Simulation summary

Within vdW-DF2, Rb2HgSnTe4 [I-42m] is found to have an atomic volume of 51 Å3/atom.
Ga<sub>2</sub>Al<sub>2</sub>P<sub>3</sub>Sb [C2] was studied in GFN1-xTB (tight binding), where its atomic volume equals 23 Å3/atom.
Within HSE, LiMgSeI [R3m] is found to have a computed bandgap energy of 4.0 eV.
Ru<sub>4</sub>As<sub>6</sub>BiP [Cm] was studied in HSEsol (remark: doubtful: it includes the strain energy of another functional's geometry), where its mixing energy relative to Ru<sub>2</sub>As<sub>3</sub>P and Ru<sub>2</sub>As<sub>3</sub>Bi in the Pm structure equals 14.36 meV per atom.
Within HSE, Pt<sub>2</sub>Ge [P6<sub>3</sub>/mmc] (on the lattice of Ni2Ge) is found to have a computed bandgap energy of 0.0 eV.
Within GGA-PBEsol, rhombohedral Mg₅SSeTe₃ [R3m, no. 160] (under uniaxial strain of +1.6% in the [0001] direction, other dimensions fixed) (remark: without LO-TO splitting) is found to have a maximum zone-center phonon frequency (no LO-TO splitting) of 355 cm^-1.
Within HISS, MnAu<sub>2</sub>Ga [Fm-3m] (+2.4% uniaxial strain along [110]) (remark: doubtful: the k-mesh, or the interpolation on it, may be too coarse) is found to have an E(ε) − E(0) of -0.257 meV per atom and an applied uniaxial stress (σ > 0 for tension) of 0.574 GPa.
SrLaIr [P3m1] was studied in PET-MAD-S 1.6 (machine-learned potential), where its VRH shear modulus G equals 10.76 GPa, its Hill Young's modulus E<sub>H</sub> equals 28.56 GPa, its elastic tensor component C<sub>11</sub> equals 52.14 GPa, its elastic tensor component C<sub>12</sub> equals 26.65 GPa, its elastic tensor component C<sub>13</sub> equals 14.37 GPa and its elastic tensor component C<sub>33</sub> equals 39.11 GPa.
Gd2Ni2Si5Ge [Amm2] was studied in HSE, where its net spin moment equals 1.4 Bohr magnetons per atom.
In4NAs2Bi [R3m] (on the lattice of In4NAs2Sb) was studied in r²SCAN, where its lowest q = 0 optical phonon frequency ν<sub>opt</sub> (minus sign if imaginary) equals 20.24 cm^-1.
Within HSE06+D3(BJ), Ca2PbBr6 [C2/m] is found to have an atomic volume of 32 Å3/atom.
Within HSE06+BSE, LuTaO<sub>4</sub> [Cmc2<sub>1</sub>] (remark: doubtful) is found to have a ground-state direct-exciton binding energy of 0.613 eV, an optical gap (lowest bright exciton) of 4.949 eV and a refractive index at λ = 589 nm from the Bethe–Salpeter equation of 2.196.
Within PET-MAD-S 1.6 (machine-learned potential), SnGe7Si4 [P3m1] is found to have a VRH shear modulus G of 41.40 GPa, a Hill Young's modulus E<sub>H</sub> of 103.3 GPa, an elastic tensor component C<sub>11</sub> of 126.0 GPa, an elastic tensor component C<sub>12</sub> of 44.97 GPa, an elastic tensor component C<sub>13</sub> of 29.42 GPa and an elastic tensor component C<sub>33</sub> of 156.5 GPa.
Within r2SCAN+D3(BJ), AlSiP [Cm] is found to have an atomic volume of 20 Å3/atom.
Within r2SCAN+rVV10, V2S3Te [P3m1] is found to have a lowest q = 0 optical phonon frequency ν<sub>opt</sub> (minus sign if imaginary) of 25.94 cm^-1.
Cs<sub>2</sub>PtI<sub>6</sub> [Fm-3m] was studied in r²SCAN (remark: without LO-TO splitting), where its maximum zone-center phonon frequency (no LO-TO splitting) equals 174 cm^-1. In experiments on Cs2PtI6 (Fm-3m), the highest zone-centre phonon is 180 cm⁻¹ (powder, far-infrared ATR-FTIR).
RuPt [P4/mmm] was studied in GGA-PBEsol, where its atomic volume equals 14 Å3/atom.
Co<sub>2</sub>VSi<sub>3</sub> [P-4m2] was studied in PET-OMat-S (machine-learned potential), where its VRH shear modulus G equals 62.90 GPa, its Hill Young's modulus E<sub>H</sub> equals 167.3 GPa, its elastic tensor component C<sub>11</sub> equals 262.7 GPa, its elastic tensor component C<sub>12</sub> equals 105.9 GPa, its elastic tensor component C<sub>13</sub> equals 125.8 GPa and its elastic tensor component C<sub>33</sub> equals 236.7 GPa.
Within r²SCAN, YZrSn<sub>4</sub> [F-43m] is found to have a computed bandgap energy of 0.0 eV.
Within r²SCAN, Rb2TlPO4 [Imm2] (on the lattice of K2TlPO4) (remark: without LO-TO splitting) is found to have a maximum zone-center phonon frequency (no LO-TO splitting) of 1039 cm^-1.
Within LDA, LiYS2 [I41/amd] (+0.8% biaxial strain in the (001) plane) is found to have an E(ε) − E(0) of 1.375 meV per atom and a ⟨σ<sub>∥</sub>⟩ (tension positive) of 1.489 GPa.
Within BEEF-vdW, Tl<sub>2</sub>SrPbBr<sub>6</sub> [R3] is found to have a max. Γ phonon freq. (computed cell) of 136.9 cm^-1 and a mixing energy relative to TlPbBr<sub>3</sub> and TlSrBr<sub>3</sub> in the R3c structure of 3.596 meV per atom.
Ag<sub>2</sub>In<sub>2</sub>SeS<sub>3</sub> [C2] (+1.5% biaxial strain in the (001) plane, other dimensions held) was studied in SevenNet-l3i5 (machine-learned potential), where its lowest q = 0 optical phonon frequency ν<sub>opt</sub> (minus sign if imaginary) equals 36.75 cm^-1.
Within PBEsol+D3, Cu<sub>3</sub>AgCl<sub>4</sub> [I-42m] is found to have an electron effective mass m* of 0.24 m_0.
Li<sub>2</sub>LaBiS<sub>4</sub> [P2/m] was studied in r²SCAN, where its mean interatomic distance between sulfur and its 6 nearest neighbouring atoms equals 2.821 angstrom.
Within GGA-PBEsol, LuSeH [P-6m2] is found to have an ε<sub>s</sub> of 15.
Within GGA-PBEsol, Mg<sub>2</sub>Sn<sub>2</sub>P<sub>3</sub>As [C2] (+0.75% biaxial strain in the (001) plane) is found to have an E(ε) − E(0) of 0.787 meV per atom and a ⟨σ<sub>∥</sub>⟩ (tension positive) of 0.658 GPa.
HfZrN<sub>2</sub> [P4/mmm] was studied in GGA-PBEsol, where its resistivity ρ at 300 K equals 11 μΩ cm.
Sc<sub>3</sub>GeC [Pm-3m] was studied in GGA-PBEsol, where its atomic volume equals 17 Å3/atom.
Within r²SCAN, ZnSe [R3m] is found to have a unit cell dimension a of 4.001 angstrom, a cell length c of 49.24 angstrom, a mass density of 5.268 g/cm^3 and an average nearest-neighbor distance of 2.453 angstrom. As measured, ZnSe (zincblende, F-43m) has a density of 5.27 g/cm³.
Sc<sub>3</sub>NiCu<sub>2</sub> [Cmmm] (at 6 GPa) was studied in GGA-PBEsol, where its atomic volume equals 15 Å3/atom.
LuIrSi<sub>3</sub> [I4mm] was studied in PET-OMat-S (machine-learned potential), where its VRH shear modulus G equals 44.78 GPa, its Hill Young's modulus E<sub>H</sub> equals 120.7 GPa, its elastic tensor component C<sub>11</sub> equals 163.5 GPa, its elastic tensor component C<sub>12</sub> equals 112.3 GPa, its elastic tensor component C<sub>13</sub> equals 102.6 GPa and its elastic tensor component C<sub>33</sub> equals 236.7 GPa.